Crystal; Space group; System; Functional; Result; experiment
cubic O3PbZr; Pm-3m; -; PBE; "crystal density 7.845 g/cm^3; avg. NN distance rNN 2.266 Å; cell parameter a 4.186 Å; average of the 6 shortest interatomic distances from the Zr site 2.093 Å"; density 7.9826 g/cm³ (cubic perovskite, 520 K, X-ray density from lattice constant), a = 4.16 Å (cubic perovskite, paraelectric, 523 K)
AsIn2Sb; P3m1; -; PBEsol; volume 31.4 Å³ per atom; -
orthorhombic LaO3V; -; (001)-plane biaxial strain: -1%; PBE; "DOS within ~0.4 eV of EF 0.491 states/eV per atom; spin polarization around the Fermi energy 96.04 %; maximum local spin moment 1.752 μ_B; strain-induced change in total energy 2.044 meV per atom; average in-plane stress (tensile positive) -2.401 GPa"; unstrained LaO3V (distorted perovskite, Pnma): ordered moment 1.3 μB (for V, neutron scattering)
Co3Ni3Cd2C2; P4mm; -; TPSS; "DOS within ~0.2 eV of EF 0.748 states/eV per atom; spin polarization around the Fermi energy 22.94 %; maximum local spin moment 0.691 μ_B"; -
O3SrTi; R3m; -; PBEsol; "crystal density 5.135 g/cm^3; avg. NN distance rNN 2.078 Å; cell parameter a 5.515 Å; lattice constant c 6.758 Å; average of the 12 shortest interatomic distances from the Sr site 2.758 Å"; O3SrTi (cubic, Pm-3m): density 5.11 g/cm³
GeO6Si2; C2; -; rigid-ion Morse (force field); volume 13.7 Å³ per atom; -
BCd2LaRu2; P4/mmm; -; optB88-vdW; enthalpy of formation -0.13 eV atom⁻¹; -
HfSnO4; Cmmm; +1% biaxial strain in the (001) plane; PBEsol; "cell parameter a 6.853 Å; b lattice parameter 6.903 Å; lattice constant c 3.179 Å; crystal density 7.976 g/cm^3; avg. NN distance rNN 2.079 Å; minimum first-shell distance around Hf 2.079 Å"; -